First-principles data

Q: What does DFT (r2SCAN) give for ZnSbAsO6 (P312)?
A: The volume is 11 Å^3/atom.

Q: What does r2SCAN+rVV10 give for TaV (R-3m)?
A: The volume is 16 Å^3/atom.

Task: estimate the DFT-PBE result for AlB2-type B2U.
Answer: volume 11 Å^3/atom
In the lab, it shows a volume of 11.28 Å³/atom (diffraction).

Task: estimate the DFT (r2SCAN) result for MgRhZn2 (I4/mmm).
Answer: volume 14 Å^3/atom